Simulation summary

| crystal | symmetry | system | method | remark | result | measured |
|---|---|---|---|---|---|---|
| rhombohedral lithium bismuth oxide LiBiO3 | R3c, rhombohedral | 12 GPa | PBEsol | - | mean atomic volume 10.5 Å^3/atom | - |
| Pb2SnTiO6 | P4/mmm | - | PBEsol | doubtful: the differences between the cells may be largely numerical noise or rounding | electron band mass 0.72 m0 | - |
| tetragonal indium antimonide InSb | P4/mmm, tetragonal | - | PBEsol+D3(BJ) | - | mean atomic volume 26.5 Å^3/atom | InSb (F-43m): volume 33.98 Å³/atom (diffraction) |
| monoclinic Bi4OSe4Te | Cm, monoclinic | - | PBE+D3(BJ) | - | mean first-shell distance at the Bi site 2.832 Å | - |
| GeAlAsSe | P4/mmm | - | PBE | - | mean atomic volume 20.4 Å^3/atom | - |
| orthorhombic Zn-Pd compound Zn2Pd3 | Fmmm, orthorhombic | - | r²SCAN | - | near-Fermi-level density of states (DOS, window half-width ≈ 0.4 eV) 0.281 states/eV per atom | - |
| rhombohedral AgCrSeTe | R3m, rhombohedral | biaxially strained by +1.5% in the (0001) plane | PBEsol | - | out-of-plane strain normal to (0001) -2.229 % | - |
| hexagonal manganese arsenide MnAs | P6_3/mmc, hexagonal | starting from the P63/mmc structure | MS2 | - | calculated bandgap energy 0.00 eV | band gap 0 eV (metallic, no gap) |
| ZrGeO4 | P21/m | - | PBE | - | formation energy -2.37 eV atom⁻¹ | - |
| tetragonal barium lead tin oxide BaPbSn2O6 | P4/mmm, tetragonal | - | PBE+U | doubtful | direction-averaged hole mass m_h (harmonic mean) 1.465 m0 | - |
| trigonal cadmium mercury beryllium sulfide CdHgBe2S4 | P3m1, trigonal | - | HSE06@PBE | - | calculated lowest direct band-gap energy E_dir 1.896 eV | - |
| ErReAu4 | F-43m | on the lattice of ErRePt4 | PBEsol | - | net magnetization 0.51 μB per atom | - |
| hexagonal ZrSiC2 | P6_3mc, hexagonal | - | PBE | - | direction-averaged hole mass m_h (harmonic mean) 0.232 m0 | - |
| Cd3ZnS3Se | Pm | - | r²SCAN | - | direction-averaged hole mass m_h (harmonic mean) 0.407 m0 | - |
| HfTi3O8 | Cmmm | - | CHGNet 0.3.0 (machine-learned potential) | - | mean atomic volume 11.2 Å^3/atom | - |
| tetragonal scandium gallium aluminum nitride ScGa2Al5N8 | P-42m, tetragonal | - | PBE | - | electron band mass 0.39 m0 | - |